According to PBEsol, CuAu-I ordered GaInAs2 [P-4m2, No. 115] has a reflectivity at 589 nm of 41.10 %, a refractive index at 589 nm of 3.877, a 589 nm extinction coefficient of 1.595, a refractive index at 193 nm of 0.981 and a 193 nm extinction coefficient of 2.411.
At the optPBE-vdW level, vanadium ditelluride [R3m, No. 160] (under 1 GPa) shows an atomic volume of 25.8 Å^3/atom. In the lab, VTe2 (C2/m) at ambient pressure shows a volume of 24.47 Å³/atom (diffraction).